First-principles data

triclinic Te2O3F2 in P-1, under uniaxial strain of +1.2% in the [100] direction | r²SCAN+D3(BJ) | a-axis length: 5.129 angstrom | b: 6.186 angstrom | unit-cell edge length c: 6.820 angstrom | density: 5.688 g cm⁻³ | mean nearest-neighbour (NN) spacing: 1.918 angstrom | min. Te–1NN distance: 1.886 angstrom; vs experiment: Te2O3F2 (P-1): a = 5.153, b = 6.257, c = 6.888 Å (single crystal, single-crystal X-ray diffraction, on the paper's own axes)
PdCoNi4 in Pmmm | PBEsol | a-axis length: 2.530 angstrom | b: 3.486 angstrom | unit-cell edge length c: 7.590 angstrom | density: 9.924 g cm⁻³ | mean nearest-neighbour (NN) spacing: 2.423 angstrom
orthorhombic SnSi4C3Ge2 in Imm2, -1% isotropic strain within the (100) plane | r²SCAN+rVV10 | a-axis length: 3.129 angstrom | b: 3.194 angstrom | unit-cell edge length c: 31.47 angstrom | density: 4.354 g cm⁻³ | mean nearest-neighbour (NN) spacing: 2.019 angstrom | min. Si–1NN distance: 1.802 angstrom
Pb4Sn2S3Se3 in Cm | PBEsol | a-axis length: 21.90 angstrom | b: 4.207 angstrom | unit-cell edge length c: 7.288 angstrom | density: 7.322 g cm⁻³ | mean nearest-neighbour (NN) spacing: 2.886 angstrom | conventional-cell β: 109.1 °
monoclinic Cd3Hg2Se2Te3 in Cm, -0.8% isotropic strain within the (001) plane | r2SCAN | a-axis length: 7.789 angstrom | b: 4.497 angstrom | unit-cell edge length c: 18.76 angstrom | density: 6.529 g cm⁻³ | mean nearest-neighbour (NN) spacing: 2.737 angstrom | min. Cd–1NN distance: 2.652 angstrom
monoclinic La8Sb2Te4SeS in C2/m | r2SCAN | a-axis length: 15.59 angstrom | b: 9.010 angstrom | unit-cell edge length c: 9.084 angstrom | density: 6.269 g cm⁻³ | mean nearest-neighbour (NN) spacing: 3.121 angstrom | conventional-cell β: 124.8 °
orthorhombic La3Cu in Pnma, +1.5% isotropic strain within the (001) plane | r2SCAN | a-axis length: 7.255 angstrom | b: 10.64 angstrom | unit-cell edge length c: 6.626 angstrom | density: 6.236 g cm⁻³ | mean nearest-neighbour (NN) spacing: 2.998 angstrom | min. Cu–1NN distance: 2.991 angstrom
CsNaZnS2 in C2/c, -1.5% uniaxial strain along [100] | HSE06 | a-axis length: 7.734 angstrom | b: 12.32 angstrom | unit-cell edge length c: 6.415 angstrom | density: 3.561 g cm⁻³ | mean nearest-neighbour (NN) spacing: 2.673 angstrom | min. S–1NN distance: 2.367 angstrom
trigonal CaMgCo2Si2 in P-3m1, external pressure of 9 GPa | r2SCAN | a-axis length: 3.948 angstrom | unit-cell edge length c: 6.562 angstrom | density: 4.469 g cm⁻³ | mean nearest-neighbour (NN) spacing: 2.441 angstrom | min. Mg–1NN distance: 2.461 angstrom | maximum first-shell bond length around magnesium: 2.662 angstrom
trigonal ordered In0.75Ga0.25Se in P3m1, under uniaxial strain of -1.6% in the [11-20] direction | r²SCAN+D3(BJ) | a-axis length: 3.949 angstrom | unit-cell edge length c: 16.78 angstrom | density: 5.404 g cm⁻³ | mean nearest-neighbour (NN) spacing: 2.592 angstrom | min. Se–1NN distance: 2.509 angstrom | maximum first-shell bond length around selenium: 2.628 angstrom
cubic RaSrCaFeS6 in F-43m, spin polarization neglected | PBEsol | a-axis length: 9.645 angstrom | density: 4.457 g cm⁻³ | mean nearest-neighbour (NN) spacing: 2.495 angstrom
rhombohedral ZnCrF6 in R-3 | r2SCAN (remark: doubtful) | a-axis length: 4.982 angstrom